DFT results

We ran HSE06+D3(BJ) on a neutral Br vacancy in ZrBr2I2 (P-1) (30-atom cell) and found that its computed largest E_g near the Fermi energy is 1.386 eV, its computed HOMO-LUMO gap is 1.362 eV, its net spin magnetisation per cell is 1 μ_B and its highest spin moment of any atom is 0.346 μ_B.
When Al5IrHf (P4/mmm) is calculated with SG4, the density of states N(E) averaged over approximately E_F ± 0.4 eV is 0.343 states/eV per atom.
When PbSnGa2Pt2Ba2Ge2 (C2) is calculated with r2SCAN meta-GGA, the K_0 is 69 GPa.
We ran DFT (PBEsol) on ordered In0.2Ga0.8As (I-4m2) and found that its second-order elastic constant C44 is 48.51 GPa, its Poisson's ratio (Voigt–Reuss–Hill average) is 0.256, its theoretical Vickers hardness (H_v, empirical model) is 5.810 GPa, its isotropic aggregate V_P is 4.666 km s⁻¹, its v_t (polycrystal) is 2.674 km s⁻¹ and its Debye temperature derived from elastic moduli is 307.9 K.
When AlNbHf2 (P4/mmm) is calculated with rev-vdW-DF2, the density of states N(E) averaged over approximately E_F ± 0.4 eV is 1.008 states/eV per atom.
When Al4Ba3 (Immm) is calculated with r2SCAN meta-GGA (remark: doubtful: it includes the strain energy of another functional's geometry), the ΔE_f is -0.20 eV per atom.
When a neutral Te vacancy (site 1 of 5) in Cd4ZnTe5 (Cm) (30-atom cell, from the pure elements) is calculated with r2SCAN meta-GGA, the formation energy is 2.81 eV.
When the (010) surface plane of Sn4NiPd (P2_1/c) (10.4 Å thick) is calculated with r²SCAN+rVV10 (remark: doubtful: it includes the strain energy of another functional's geometry), the E_surf is 0.91 J m⁻².
When Au2PdMg4 (R-3m) is calculated with DFT (PBEsol), the lowest zone-center optical phonon frequency (negative if imaginary) is 59.96 cm⁻¹.
When NiBa3O4 (R-3c) is calculated with r²SCAN+rVV10, the highest spin moment of any atom is 1.377 μ_B.
When a (10-10) film of Zn3AuPt2Y3 (~13 Å thick) is calculated with v2-sregTM, the vacuum work function is 3.47 eV.
We ran DFT (PBEsol) on the (100) surface plane of AlNi2Ti2 (P4/mbm) (6.7 Å thick) and found that its vacuum work function is 3.98 eV.
When the (010) surface of Au5Cu (Cmmm) (12.2 Å film) is calculated with HSE12s, the vacuum work function is 4.79 eV.
When the (110) surface plane of MoTa (I4/mmm) (14.4 Å thick) is calculated with WC, the computed bandgap is 0.00 eV.
When silver-site lutetium (Lu_Ag) in InAgTe2 (I-42d) (on 1 of 8 sublattice sites) is calculated with HSE06 hybrid DFT, the computed largest E_g near the Fermi energy is 0.869 eV and the computed HOMO-LUMO gap is 0.000 eV. Experiment gives undoped InAgTe2 (I-42d) a band gap of 0.96 eV.
When NbTi4ZrN6 (P2/m) is calculated with rSCAN, the density of states N(E) averaged over approximately E_F ± 0.4 eV is 0.447 states/eV per atom.